formula, space group, system, functional, remark, result, observed
MnAgF6, R-3, -, PBEsol, -, largest spin moment on one atom 2.477 μB, -
Mg3Y3PtCu2, P-62m, -, r2SCAN, -, calculated band gap 0.00 eV, -
BeGa2Te4, I-4, "+2% biaxial strain in the (001) plane, other dimensions held", RS-DDH, -, calculated band gap 1.62 eV, -
NaLuRhSb, P4222, -, HSE06, doubtful: it includes the strain energy of another functional's geometry, energy relative to the F-43m order 177.7 meV/atom, -
PbSnTe2, P-1, P-1 order, rev-vdW-DF2, -, density 7.329 g/cm³; mean distance to the nearest neighbour 2.990 Å; lattice constant a 8.118 Å; lattice constant b 8.124 Å; lattice constant c 9.045 Å, -
Ru7Pt, Fmm2, +2% uniaxial strain along [010], GFN1-xTB (tight binding), -, volume 14.7 Å³/atom, -
Te2Se, R3m, at 0.5 GPa, HSE06+D3, -, change in volume -2.426 %, -
ScInSe2O8, P-3m1, -, DD-RSH-CAM, -, calculated smallest direct gap 5.839 eV; median energy of the optical transitions 11.05 eV, -
ordered Hg0.5Zn0.5Se0.75Te0.25, C2, on the lattice of Cd2Zn2Se3Te, HSE06, -, calculated smallest direct gap 0.980 eV, -
Fe6PtPd, Cm, -, r2SCAN, -, formation energy -0.08 eV/atom, -
GaAlPSb, Pmc21, on the lattice of GaAlAsSb, HSE06, -, calculated smallest direct gap 0.796 eV, -
CaAl2SiO6, Cc, -, PBEsol, -, mean electron effective mass 0.42 m_e, -
chalcopyrite zinc silicon diphosphide, I-42d, -2.4% biaxial strain in the (110) plane, r2SCAN, -, mean electron effective mass 0.34 m_e, unstrained ZnSiP2 (I-42d): electron mass = 0.4 m_e (single crystal)
PbGe3C2, P3m1, -, LAK, -, calculated band gap 0.00 eV, -
tin(II) sulfide, P2_1/m, -, HSE06, -, shortest distance from S to its first shell of neighbours 2.623 Å; longest distance from S to its first shell of neighbours 3.289 Å, -
21H-carborundum, -, +2% biaxial strain in the (0001) plane, HSE06, -, lattice constant a 3.135 Å; lattice constant c 52.56 Å; density 3.124 g/cm³; mean distance to the nearest neighbour 1.890 Å; shortest distance from C to its first shell of neighbours 1.888 Å; longest distance from C to its first shell of neighbours 1.913 Å, "SiC (6H, P63mc): density = 3.22 g/cm³ (ceramic, commercial pressure-densified, proprietary additives); unstrained SiC (19H, P3m1): a = 3.08, c = 47.85 Å"
Fe3Sn, Pm-3n, -, r²SCAN+rVV10, -, net magnetic moment 2.03 μB/atom, "Fe3Sn (P63/mmc): net moment = 1.7 μB/atom (at 2 K, by SQUID magnetometry, on a single crystal)"
Ir2Ni, Cmcm, -, PBEsol, -, density 18.95 g/cm³; mean distance to the nearest neighbour 2.619 Å; lattice constant a 3.692 Å; lattice constant b 11.30 Å; lattice constant c 3.723 Å, -
VFe4AlSi2, R3m, R3m order with 25% unlike pairs, PBEsol, -, formation energy -0.57 eV/atom, -
Co7RuNi2, P3m1, -, SevenNet-l3i5 (machine-learned potential), -, formation energy 0.03 eV/atom, -
YAuSnS3, Cmcm, -, PBEsol, -, formation energy -1.04 eV/atom, -
Mg2SnCdSe4, C2/m, -1.5% biaxial strain in the (010) plane, AK13, -, calculated smallest direct gap 2.156 eV, -
Ni7Ga, I4/mmm, -, MACE-MPA-0 (machine-learned potential), -, formation energy -0.13 eV/atom, -
Mg3MoN4, C2/m, -, PBEsol, -, volume 12.1 Å³/atom, -
AuGaCl4, P-1, -, r²SCAN+D3(BJ), -, mean electron effective mass 0.68 m_e, -
boron iodide, P6_3/m, at 4 GPa, rev-vdW-DF2, -, hole mass (harmonic mean over directions) 0.615 m_e, -
ordered Mg0.5Cd0.5Te, P-4m2, -, LDA, -, volume 32.4 Å³/atom, -
rubidium calcium trichloride, P4/mbm, on the lattice of RbSrCl3, PBE0, -, calculated band gap 6.79 eV, -
MnAu5, Cmmm, -, HISS, -, net magnetic moment 0.80 μB/atom, -
Li2BeSi, F-43m, -, mTASK, -, hole mass (harmonic mean over directions) 0.126 m_e, -
MnCoSn, I4mm, -, r2SCAN, -, volume 15.6 Å³/atom, -
FeZnTi2O6, R3, -, HSE06, -, calculated band gap 2.09 eV, -